With SevenNet-l3i5 (machine-learned potential), we obtain for trigonal COSiSr in P3m1, #156 (remark: without LO-TO splitting) an ω_max(Γ) of 998 cm-1.

Calculations on hexagonal MoS4Sn in P-6m2, #187 (under biaxial strain of -1% in the (0001) plane) with LDA (remark: without LO-TO splitting) yield an ω_max(Γ) of 440 cm-1.

Calculations on a two-dimensional crystal of Bi2S3 with PBE+D4 yield an electron band mass of 0.33 mₑ.

With PBE, we obtain for wurtzite BeTe in P6_3mc, #186 a volume of 22 A^3/atom.

Calculations on hexagonal Cl3CsMg in P6_3/mmc, #194 (-0.75% uniaxial deformation along [0001]) with PBEsol yield a theoretical band gap of 5.0 eV. In the lab, unstrained Cl3CsMg (P63/mmc) shows a band gap of 8.5 eV.

With PBE, we obtain for orthorhombic Al4Co2IrNi in Pmm2, #25 a DOS within ~0.2 eV of E_F of 0.507 states/eV per atom, a DOS spin polarization near E_F of 9.75 % and a max. atomic spin moment m_s of 0.380 Bohr magnetons.

Calculations on InAlSb2 in P-4m2 with HSE06@PBE yield a theoretical band gap of 1.2 eV.

Calculations on orthorhombic GeSiTaTi in Pmm2, #25 (+1.6% biaxial (010) strain at constant perpendicular cell length) with PBEsol yield a ⟨d_NN⟩ of 2.603 Å, a shortest Ta–neighbor distance in the first coordination shell of 2.580 Å and a distance from Ta to its farthest first-shell neighbor of 3.127 Å.